Computed values

CdRh in Pm-3m by r2SCAN meta-GGA → K0 154 GPa
BeCsCl₃ in Pm-3m by r2SCAN meta-GGA → atomic volume 22 Å^3/atom
CdAg in P-62m by r2SCAN meta-GGA → atomic volume 19 Å^3/atom; vs observed: CdAg (Pm-3m): volume = 18.46 Å³/atom (diffraction)
SnPdLa in Pnma by r2SCAN meta-GGA → rigidity modulus 29 GPa, Young's modulus E 77 GPa
orthorhombic SnMgN₂ by DD-RSH-CAM with spin-orbit coupling → offset of the lowest direct gap above the band gap calculated with DD-RSH-CAM 0.00 eV
NiFeGe in P6₃/mmc by r2SCAN meta-GGA → K0 170 GPa
FeReMoB₂ in Cmmm by DFT (PBE) → formation energy from the elements -0.3 eV/atom
Yb₃SrF₈ in Pm-3m by HSE06 hybrid DFT → calculated band gap 2.1 eV